{"compound": "zirconium(IV) sulfide", "space_group": "P-3m1", "method": "DFT-PBEsol", "calculated smallest direct gap [eV]": 1.353}
{"compound": "WTi3O8", "space_group": "P2/m", "method": "PET-MAD-S 1.6 (machine-learned potential)", "atomic volume [Å³/atom]": 10.6}
{"compound": "WTiSr2BaO8", "space_group": "R3m", "method": "DFT-PBEsol", "formation enthalpy [eV atom⁻¹]": -2.88}
{"compound": "PtNiCu3 intermetallic", "space_group": "P3m1", "method": "DFT (LDA)", "remark": "doubtful: it includes the strain energy of another functional's geometry", "formation enthalpy [eV atom⁻¹]": 0.26}
{"compound": "Ru4GeSi", "space_group": "P-6", "method": "PET-OMat-S (machine-learned potential)", "atomic volume [Å³/atom]": 14.1}
{"compound": "triclinic CaGe2O5", "system": "+1.5% uniaxial strain along [010]", "method": "DFT-PBE", "longest O bond length in the first coordination shell [Å]": 1.991, "mean lateral strain ε_lat [%]": -0.636}
{"compound": "InBSb2", "space_group": "R3m", "method": "PET-MAD-S 1.6 (machine-learned potential)", "remark": "without LO-TO splitting", "maximum zone-center phonon frequency (no LO-TO splitting) [cm⁻¹]": 543}
{"compound": "RuCo intermetallic", "space_group": "Pm-3m", "method": "DFT-PBE", "DOS within ~0.2 eV of E_F [states/eV per atom]": 1.654, "average v_F [10⁵ m/s]": 3.240, "spin polarization around the Fermi energy [%]": -50.74, "largest on-site spin moment [μ_B]": 1.316}
{"compound": "ScVTe10", "system": "sheet", "method": "DFT-PBE", "calculated energy gap [eV]": 0.00}
{"compound": "WCr3O12", "space_group": "Pm", "method": "rVV10", "unit-cell edge length a [Å]": 4.115, "b [Å]": 3.524, "c-axis length [Å]": 13.44, "density [g/cc]": 4.530, "average nearest-neighbor distance ⟨d_NN⟩ [Å]": 1.689, "∠(a, c) of the conventional cell [degrees]": 90.25}
{"compound": "WMo5N6 (tungsten molybdenum nitride)", "space_group": "C2/m", "method": "MACE-MPA-0 (machine-learned potential)", "atomic volume [Å³/atom]": 9.9}
{"compound": "cadmium(II) sulfide", "space_group": "P63mc", "system": "on the lattice of CdSe", "measured": "unstrained CdS (P63mc): C13 51 GPa; unstrained CdS (greenockite, P63mc): C11 88.4 GPa (single crystal); unstrained CdS (hexagonal, P63mc): shear modulus 15 GPa (293 K, polycrystal average from single-crystal data), Young's modulus 42 GPa (293 K, polycrystal average from single-crystal data), C12 58.1 GPa (single crystal)", "method": "DFT-PBE", "Hill-averaged shear modulus G_H [GPa]": 18.38, "polycrystalline Young's modulus (Hill) [GPa]": 45.11, "elastic constant C11 [GPa]": 53.98, "elastic constant C12 [GPa]": 17.22, "elastic constant C13 [GPa]": 12.11}
{"compound": "TlNa2 intermetallic", "space_group": "P6/mmm", "method": "PET-OMAD-S (machine-learned potential)", "formation enthalpy [eV atom⁻¹]": -0.09}
{"compound": "HfNbTi2O8 (hafnium niobium titanium oxide)", "space_group": "Cmm2", "system": "+3% shear strain between [100] and [001]", "method": "WC", "net magnetization [μ_B/atom]": 0.05}
{"compound": "zirconium(IV) molybdate", "space_group": "P-3m1", "system": "+1.5% biaxial strain in the (0001) plane, other dimensions held", "method": "PBE+D3(BJ)", "remark": "without LO-TO splitting", "maximum zone-center phonon frequency (no LO-TO splitting) [cm⁻¹]": 969}
{"compound": "RbRu2Ge2 (rubidium ruthenium germanide)", "space_group": "Fddd", "system": "+2% biaxial strain in the (100) plane, other dimensions held", "method": "PET-MAD-S 1.6 (machine-learned potential)", "strain energy [meV per atom]": 11.60, "half-trace of the in-plane stress tensor (compression negative) [GPa]": 4.108}
{"compound": "Cd7Sn intermetallic", "space_group": "P4/mmm", "method": "MACE-MPA-0 (machine-learned potential)", "formation enthalpy [eV atom⁻¹]": 0.02}
{"compound": "Mg5S3SeTe", "space_group": "Imm2", "method": "PET-OMat-S+D3(BJ) (machine-learned potential)", "Hill-averaged shear modulus G_H [GPa]": 15.19, "polycrystalline Young's modulus (Hill) [GPa]": 41.50, "ν_VRH": 0.366, "polycrystalline longitudinal sound velocity [km/s]": 5.036, "v_t (polycrystal) [km/s]": 2.314, "elastic Debye temperature θ_D [K]": 266.1}
{"compound": "Ti2Nb2VN5 (titanium niobium vanadium nitride)", "space_group": "I4mm", "system": "-2% biaxial strain in the (100) plane", "method": "BLYP", "calculated energy gap [eV]": 0.00}
{"compound": "ZnLiAl", "space_group": "P4mm", "system": "on the lattice of ZnGaAl", "method": "DFT (LDA)", "DOS within ~0.2 eV of E_F [states/eV per atom]": 0.358, "average v_F [10⁵ m/s]": 9.199}
{"compound": "HfZr3WC5", "space_group": "R3m", "system": "+3% uniaxial strain along [11-20]", "method": "DFT-PBEsol", "DOS within ~0.2 eV of E_F [states/eV per atom]": 0.235, "strain energy [meV per atom]": 14.00, "σ (uniaxial, tension positive) [GPa]": 12.27}
{"compound": "SnPbGe2 (tin lead germanide)", "space_group": "Pmn21", "system": "-2% biaxial strain in the (001) plane", "method": "LAK", "calculated energy gap [eV]": 0.00}
{"compound": "Pb3BrI5", "space_group": "P3m1", "method": "rVV10", "atomic volume [Å³/atom]": 41.7}
{"compound": "Pb4S3Se", "space_group": "Cmmm", "method": "PET-OMat-S (machine-learned potential)", "formation enthalpy [eV atom⁻¹]": -0.55}
{"compound": "wolfram", "system": "+1% biaxial strain in the (001) plane", "measured": "unstrained W (Im-3m): volume 15.85 Å³/atom (diffraction)", "method": "DFT-PBEsol", "atomic volume [Å³/atom]": 15.9}
{"compound": "W3NbS2Se6", "space_group": "P3m1", "system": "+3.6% biaxial strain in the (0001) plane", "method": "r²SCAN+D3(BJ)", "atomic volume [Å³/atom]": 21.4}
{"compound": "GeSi2", "space_group": "C2/m", "system": "+1.2% uniaxial strain along [100]", "method": "PBE0", "calculated smallest direct gap [eV]": 2.334}
{"compound": "WMoSe4", "system": "sheet", "method": "DFT-PBEsol", "electron affinity χ [eV]": 3.69}
{"compound": "SnSi3O8", "space_group": "P-4m2", "method": "DFT-PBEsol", "remark": "without LO-TO splitting", "maximum zone-center phonon frequency (no LO-TO splitting) [cm⁻¹]": 1193}
{"compound": "tin(IV) selenide", "system": "two-dimensional (2D) nanosheet, -1.2% biaxial strain in its plane", "method": "DFT-PBE", "strain energy [meV per atom]": 2.997, "mean normal membrane stress (tension positive) [N/m]": -0.938}
{"compound": "Ga3In3PSb5", "space_group": "Cm", "method": "DFT (LDA)", "remark": "doubtful: it includes the strain energy of another functional's geometry", "formation enthalpy [eV atom⁻¹]": -0.10}
{"compound": "lead dichloride", "system": "two-dimensional (2D) nanosheet, +1% uniaxial strain along a shortest lattice vector", "method": "DFT-PBEsol", "ionisation energy [eV]": 7.23}